Calculated properties

Crystal  Space group  Functional  Result  experimental value
SrLaAlTiO6  #146  r2SCAN+U  mass density 5.79 g/cm³; decomposition energy (negative if stable) 8 meV atom⁻¹  -
rocksalt calcia  -  DD-r2SCANH  calculated electronic band gap 6.73 eV  band gap 6.9 eV (rocksalt)
magnesium ditantalate  #162  r2SCAN meta-GGA  cell volume per atom 11.7 A^3/atom  MgTa2O6 (P42/mnm): volume 11.38 Å³/atom (diffraction)
CdZn2Be2S5  #4  r2SCAN+rVV10  B_0 83 GPa  -
Zr4GeN2  #63  r2SCAN meta-GGA  B_0 182 GPa  -
ScHf3Co2  #227  r2SCAN meta-GGA  net magnetization 0.00 Bohr magnetons per atom  -
PtGeTe  #198  r2SCAN meta-GGA  B_0 121 GPa  -
B9C2N9  R3m  r2SCAN+rVV10  mass density 3.51 g/cm³; cohesive energy per atom 6.97 eV per atom  -
MgSn2F10·2H2O  P-1  r2SCAN+rVV10  net magnetization 0.00 Bohr magnetons per atom  -
Re3N  #194  r2SCAN meta-GGA  calculated electronic band gap 0.00 eV  -
Tl8Ge5O14  R-3c  r2SCAN meta-GGA  net magnetization 0.00 Bohr magnetons per atom  -
LaIrBr  P-3m1  r2SCAN meta-GGA  mass density 7.58 g/cm³; decomposition energy (negative if stable) -26 meV atom⁻¹; cohesive energy per atom 5.63 eV per atom; D(E_F) 0.23 per eV per atom  -